{"formula": "Ba6Ga10Al2O23(O2)", "sg": "C2", "xc": "DFT-r2SCAN", "ΔEf [eV/atom]": -2.51}
{"formula": "AgMg8Ni15O24", "sg": "Cm", "xc": "r2SCAN+U", "ΔEf [eV/atom]": -1.78}
{"formula": "Y3CuSiS7", "sg": "P63", "case": "(10-10) surface", "xc": "DFT-r2SCAN", "ionization potential [eV]": 5.83}
{"formula": "ScCoSi", "sg": "P-62m", "xc": "DFT-r2SCAN", "remark": "the magnetic order is undecided", "magnetization M [μB per atom]": 0.12}
{"formula": "La2Pd6B", "sg": "R-3m", "xc": "DFT-r2SCAN", "magnetization M [μB per atom]": 0.00}
{"formula": "NaLi2In4Rh5F30", "sg": "P-3", "xc": "DFT-r2SCAN", "mean atomic volume [Å³/atom]": 12.6}
{"formula": "CaFe2Al3", "sg": "P6/mmm", "xc": "DFT-r2SCAN", "mass per unit volume [g/cm3]": 3.77, "energy relative to the most stable decomposition products [meV atom⁻¹]": 108, "cohesive energy per atom [eV/atom]": 3.89, "total DOS at the Fermi energy [per eV per atom]": 0.18}
{"formula": "Bi3O4(NO3)2", "sg": "P2", "xc": "optB86b-vdW", "magnetization M [μB per atom]": 0.00}
{"formula": "Co3Ni2Al3", "sg": "P4/mmm", "xc": "DFT-r2SCAN", "remark": "the magnetic order is undecided", "magnetization M [μB per atom]": 0.66}
{"formula": "Pb3Sc4O12", "sg": "R3", "xc": "DFT-r2SCAN", "mean atomic volume [Å³/atom]": 12.4}
{"formula": "In4SbAsP2", "sg": "Pc", "xc": "r2SCAN+rVV10", "magnetization M [μB per atom]": 0.00}
{"formula": "(131)-oriented LaNiPb3 surface", "sg": "Cmmm", "case": "spin polarisation off", "xc": "DFT-r2SCAN", "work function φ [eV]": 3.70}
{"formula": "ordered Sb2Se1.5S1.5", "sg": "Pmc21", "xc": "an optimally tuned hybrid with spin-orbit coupling", "theoretical energy band gap [eV]": 1.36, "measured": "Sb2Se1.5S1.5 (alloy, Pnma): band gap 1.33 eV (nanostructure, optical absorption)"}
{"formula": "Be2Si2C3", "sg": "P42/nmc", "xc": "DFT-r2SCAN", "incompressibility [GPa]": 209}
{"formula": "(001)-oriented TaNbAu surface", "sg": "P4/nmm", "xc": "DFT-r2SCAN", "ΔE_ads of undissociated H2O at the r²SCAN level [eV]": -0.28}
{"formula": "LiCuNiMn3O8", "sg": "P213", "xc": "r2SCAN+U", "mass per unit volume [g/cm3]": 5.03, "energy relative to the most stable decomposition products [meV atom⁻¹]": 5}
{"formula": "MgZn2In3Al4SnSbN12", "sg": "P1", "xc": "DFT-r2SCAN", "ΔEf [eV/atom]": -0.62}
{"formula": "(112)-oriented NdOsGeSi2 surface", "sg": "I4mm", "xc": "DFT-r2SCAN", "surface energy per unit area [J m⁻²]": 1.49}
{"formula": "Cu2VO4", "sg": "I41/amd", "xc": "DFT-r2SCAN", "mean atomic volume [Å³/atom]": 11.2}
{"formula": "BiInS3", "sg": "P321", "xc": "r2SCAN+rVV10", "ΔEf [eV/atom]": -0.57}
{"formula": "LaInS2", "sg": "P63/mmc", "xc": "DFT-HSE06", "theoretical smallest direct gap [eV]": 2.40}
{"formula": "MnFe4Si3", "sg": "Im-3m", "xc": "DFT-r2SCAN", "maximum on-site magnetic moment [μ_B]": 2.76, "saturation magnetisation μ_0M_s [T]": 0.42, "magnitude of the spin polarization at the Fermi level [%]": 100, "energy gain of the FM state over the most stable alternative spin configuration [meV per magnetic atom]": 61, "measured": "MnFe4Si3 (alloy, P63/mcm): saturation moment per atom 0.9523 μB (20 K, vibrating-sample magnetometry)"}
{"formula": "Pr8O7Br8", "sg": "P-4m2", "xc": "r2SCAN+rVV10", "incompressibility [GPa]": 59}
{"formula": "Zr4CuAl7", "sg": "P2/m", "case": "(10-1) surface", "xc": "DFT-r2SCAN", "surface energy per unit area [J m⁻²]": 1.78}
{"formula": "KYThTiO6", "sg": "P4/nmm", "xc": "DFT-HSE06", "theoretical smallest direct gap [eV]": 3.56}
{"formula": "Bi2GeS4", "sg": "R-3m", "xc": "r2SCAN+rVV10", "elastic shear modulus [GPa]": 25, "Young modulus [GPa]": 62}
{"formula": "Li3SbTe3", "sg": "P213", "xc": "r2SCAN+D4", "elastic shear modulus [GPa]": 4, "Young modulus [GPa]": 11}
{"formula": "La3NiBi", "sg": "Pnma", "xc": "DFT-r2SCAN", "elastic shear modulus [GPa]": 15, "Young modulus [GPa]": 41}
{"formula": "BaNiIr", "sg": "Imma", "xc": "DFT-r2SCAN", "ΔEf [eV/atom]": -0.03}
{"formula": "Na2LiSi2B6", "sg": "P-3m1", "xc": "DFT-r2SCAN", "mean atomic volume [Å³/atom]": 13.1}
{"formula": "YZrN2", "sg": "R-3m", "case": "dilute O dopant", "xc": "DFT-PBEsol", "N-site substitutional solution enthalpy of O [eV]": -6.10, "N-site substitutional solution enthalpy of O at solute saturation [eV]": -0.15, "volume change per O atom substituting for N [Å^3]": -1.5}
{"formula": "K3Sc8S12", "sg": "P2/m", "xc": "DFT-r2SCAN", "mean atomic volume [Å³/atom]": 22.0}